Calculated properties

Crystal & Symmetry & System & observed & Method & Remark & Atomic volume [Å³/atom] \\
\hline
Re3Co5 & Pmm2 & - & - & PET-OMat-S (machine-learned potential) & - & 13 \\
TiWO5 & I4mm & pressure: 1.5 GPa & - & vdW-DF-cx & - & 17 \\
WVS3Se & P3m1 & +3% strain applied along the [11-20] axis & - & PBE+D3(BJ) & - & 18 \\
ordered Hf0.75Ti0.25O2 & I-42m & pressure: 16 GPa & - & PET-OMAD-S+D3(BJ) (machine-learned potential) & - & 10 \\
In2GaAlS6 & Cm & +3% biaxial strain in the (010) plane & - & PET-MAD-S 1.6 (machine-learned potential) & - & 24 \\
ZnCl2 & R-3m & - & ZnCl2 (P21/c): volume = 25.33 Å³/atom (diffraction) & rev-vdW-DF2 & - & 21 \\
MgScSe2I & I-4m2 & - & - & PET-MAD-S 1.6 (machine-learned potential) & - & 30 \\
GaAlAsSb & Pmm2 & - & - & SevenNet-0+D3(BJ) (machine-learned potential) & - & 26 \\
bcc Cd & - & - & Cd (P63/mmc): volume = 21.59 Å³/atom (diffraction) & DFT-r2SCAN & - & 22 \\
ordered In0.5Ga0.25Al0.25Sb & Cm & - & - & PET-MAD-S 1.6 (machine-learned potential) & - & 32 \\
bismutocolumbite (BiNbO4) & - & - & volume = 13.83 Å³/atom (diffraction) & DFT-r2SCAN & - & 14 \\
ordered Sn0.5Ge0.5Se0.25Te0.75 & Cm & -2% strain applied along the [001] axis & - & revPBE & - & 31 \\
HfSn2S6 & C2/m & at 1.5 GPa & - & rev-vdW-DF2 & - & 22 \\
VZr2N3 & P-3m1 & - & - & DFT-PBE & doubtful & 11 \\
Pt3PdGeSi3 & Pm & biaxial ε∥ = +1%, (010) plane & - & DFT-PBEsol & - & 15 \\
ordered Hf0.75Zr0.25Se2 & C2/m & biaxial ε∥ = +1%, (100) plane & - & PET-OMat-S+D3(BJ) (machine-learned potential) & - & 25 \\
Sr2PbSnO6 & Fm-3m & - & - & DFT-r2SCAN & - & 14 \\
Ru6Ge2Si & P-6 & biaxial ε∥ = -0.5%, (0001) plane & - & DFT (LDA) & - & 14 \\
MnPd2Li & Fm-3m & - & - & DFT-PBEsol & - & 14 \\
SnGeSiO6 & P2 & - & - & DFT-r2SCAN & - & 17 \\
Y2PbTiO6 & R32 & - & - & MACE-MPA-0+D3(BJ) (machine-learned potential) & - & 15 \\
Ti2Mo2CN3 & P3m1 & -0.5% strain applied along the [0001] axis & - & PET-OMat-S (machine-learned potential) & - & 10 \\
Cu2Al3 & P-3m1 & biaxial ε∥ = +1.6%, (0001) plane & - & DFT-PBEsol & - & 15 \\
TiS & P63/mmc & - & volume = 15.18 Å³/atom (diffraction) & DFT-PBE & - & 15 \\
Nb4MnC2S4 & P2/m & - & - & MACE-MPA-0 (machine-learned potential) & - & 15 \\
Zn2AsI & P3m1 & - & - & PBE+D3 & - & 27 \\
ordered Hg0.6Zn0.4Se0.4Te0.6 & R3m & -2.4% strain applied along the [11-20] axis & - & PET-OMAD-S (machine-learned potential) & - & 29 \\
HgMnSSe & R3m & - & - & DFT-PBEsol & - & 20 \\
Cu2FeSnS4 & Fmm2 & - & Cu2FeSnS4 (P-42m): volume = 19.84 Å³/atom (diffraction) & MACE-MPA-0 (machine-learned potential) & - & 20 \\
layered rocksalt NaInO2 & - & - & - & DFT-PBE & - & 13 \\
ordered Ba0.5Sr0.5Zr0.5Ti0.5O3 & Pmm2 & - & - & DFT-PBEsol & - & 13 \\
Ni2In3 & P-3m1 & - & volume = 17.65 Å³/atom (diffraction) & DFT-PBEsol & - & 17 \\